We ran DFT-r2SCAN on Al2Ni3Fe [P-3m1, no. 164] and found that its mass per unit volume is 6.80 g/cm³, its energy relative to competing phases is 25 meV atom⁻¹, its cohesive energy is 4.77 eV/atom and its total density of states (TDOS) at E_F is 0.62 per eV per atom.
When scandium vanadate [P21, no. 4] is calculated with DFT-HSE06, the computed E_g (direct) is 3.27 eV. In the lab, ScVO4 (I41/amd) shows an optical gap of 3.49 eV (77 K, lowest band of the luminescence excitation spectrum).
When ScTa3 [C2/m] is calculated with DFT-r2SCAN (remark: the magnetic order is undecided), the magnetic moment is 0.16 μB/atom.
We ran r²SCAN+U+rVV10 on manganese(II) bromide [R3m, no. 160] and found that its mass per unit volume is 4.29 g/cm³. In experiments on MnBr2 (P-3m1), the density is 4.385 g/cm³ (298 K, specific gravity 25/4 C).
When Mn3As4 [C2/m, no. 12] is calculated with DFT-r2SCAN, the B_0 is 59 GPa.
When Y2SbO5 [P21/m, no. 11] is calculated with r²SCAN+rVV10, the mass per unit volume is 5.83 g/cm³, the energy relative to competing phases is 35 meV atom⁻¹ and the cohesive energy is 6.32 eV/atom.
When SbAs3Te6 [P21/m] is calculated with diffusion Monte Carlo on cohesion (with LDA's fixed nodes), the DMC cohesive energy is 2.51 eV/atom.
We ran DFT-r2SCAN on MnSe2 [Pnnm] and found that its B_0 is 53 GPa. Experimentally, MnSe2 (Pa-3) has a bulk modulus of 56.1 GPa (powder, synchrotron X-ray diffraction in a diamond-anvil cell).
When Co2Mg3 [P4132, no. 213] is calculated with DFT-r2SCAN, the mass per unit volume is 4.06 g/cm³, the energy relative to competing phases is 100 meV atom⁻¹, the cohesive energy is 2.82 eV/atom and the total density of states (TDOS) at E_F is 0.48 per eV per atom.
When the (201) surface of TiNi4P2 [P42/mnm] is calculated with DFT-r2SCAN, the surface energy γ is 1.95 J/m2.
We ran DFT-r2SCAN on GaPt2B2 [Cmmm, no. 65] and found that its ΔH_f is -0.05 eV/atom.
We ran r²SCAN+U on MoIn2O5 [P1, no. 1] and found that its ΔH_f is -1.91 eV/atom.
We ran a learned potential, at 300 K with vibrations, on a structure that the potential relaxed and DFT didn't on rock-salt scandium arsenide [Fm-3m, no. 225] and found that its MLIP atomic volume at 300 K with phonon contributions is 20.38 A^3/atom. In experiments on it, the volume is 20.39 Å³/atom (diffraction).
We ran r²SCAN+U+rVV10 on Fe7O7(OH)5 [Cm] (remark: the magnetic order is undecided) and found that its magnetic moment is 0.12 μB/atom.
When ScPt2LiO6 [Cmmm, no. 65] is calculated with DFT-r2SCAN, the magnetic moment is 0.00 μB/atom.
When MnCoNaRbSe3 [C2/m, no. 12] is calculated with DFT-HSE06, the magnetic moment is 0.00 μB/atom.
When Li2GeIrO6 [R3, no. 146] is calculated with DFT-r2SCAN, the modulus of rigidity (G) is 37 GPa and the E is 98 GPa.
We ran r²SCAN+rVV10 on KFr2Sb [F-43m, no. 216] and found that its computed band gap volume deformation potential is -3.41 eV, its band gap pressure coefficient is 238.4 meV per GPa and its computed direct-gap volume deformation potential a_V is -4.14 eV.
When ScCa2S3 [P-3m1, no. 164] (compare: mixture) is calculated with BEEF-vdW, the BEEF-vdW formation energy is -2.082 eV/atom, the formation energy uncertainty from the BEEF-vdW ensemble is 0.222 eV/atom, the uncertainty in the energy above the competing-phase mixture is 20 meV atom⁻¹ and the share of ensemble functionals that energetically favor it over the mixture of competing phases is 1 %.
We ran DFT-r2SCAN on Fe3ZrScGe [P63mc, no. 186] and found that its modulus of rigidity (G) is 83 GPa and its E is 204 GPa.
We ran AMSET (on r²SCAN's bands) on BiK3Te3 [P213, no. 198] (light: 520, lifetime: 1, gap: HSE06, bands: semilocal) and found that its μ_e in the photovoltaic cell is 2.9 cm² V⁻¹ s⁻¹ and its hole drift mobility in the PV cell is 2.9 cm² V⁻¹ s⁻¹.
When YCF7 [P21, no. 4] is calculated with r²SCAN+rVV10, the mass per unit volume is 3.32 g/cm³, the energy relative to competing phases is 53 meV atom⁻¹ and the cohesive energy is 5.13 eV/atom.
When Mn3VZr2 [P63/mmc, no. 194] is calculated with DFT-r2SCAN, the ΔH_f is -0.16 eV/atom.
We ran r²SCAN+U on FeCsO2 [Cc, no. 9] and found that its mass per unit volume is 4.94 g/cm³ and its energy relative to competing phases is -107 meV atom⁻¹.
When Ni7Mn3Th2 [P-62m, no. 189] is calculated with DFT-r2SCAN, the modulus of rigidity (G) is 57 GPa and the E is 150 GPa.
When SbBr [P21/m, no. 11] is calculated with r²SCAN+rVV10, the B_0 is 17 GPa.
We ran DFT-r2SCAN on Mn2Sr2P2NH [Cmcm, no. 63] and found that its V/N is 18.4 A^3/atom.
When Pd2SrGe4 [C2/m, no. 12] is calculated with DFT-r2SCAN, the V/N is 20.4 A^3/atom.
When VCrCoCaSe6 [Cm, no. 8] is calculated with DFT-r2SCAN, the V/N is 22.8 A^3/atom.
When V4PbO9 [P4/n, no. 85] is calculated with r²SCAN+U, the V/N is 13.2 A^3/atom.
We ran r²SCAN+rVV10 on Co6MnSc4Si(0001) surface [P-3m1, no. 164] and found that its surface energy γ is 2.05 J/m2.
We ran PBEsol+DMFT at 600 K, paramagnetic on Fe3O5 [P21/c, no. 14] (double counting: following, bands: pbesol, kelvin: 600) and found that its paramagnetic DFT+DMFT gap is 0.4 eV, its largest screened local moment along one axis from paramagnetic DMFT is 4.65 μB and its maximum root-mean-square z component of the instantaneous local moment in DMFT is 4.69 μB.